First-principles data

Crystal; Space group; Theory; Result; experiment
CaO; Pm-3m; PBE0; mean atomic volume 12.3 Å³ per atom; CaO (Fm-3m): volume = 13.91 Å³/atom (diffraction)
AsS3Sc4; R-3m; DFT (r2SCAN); "modulus of elasticity in shear 63 GPa; Young's modulus 156 GPa"; -
Ruddlesden-Popper barium orthostannate; I4/mmm; hybrid DFT (HSE06); "theoretical direct band gap 4.81 eV; theoretical energy gap including spin-orbit interaction 4.45 eV; density ρ 6.64 g/cc; energy relative to competing phases -31 meV per atom"; Ba2SnO4 (I4/mmm): density = 6.4 g/cm³ (nanostructure, experimental, nanocrystalline powder, hydrostatic in toluene)
AlAsGa2Te3; Cm; hybrid DFT (HSE06); E_f -0.44 eV/atom; -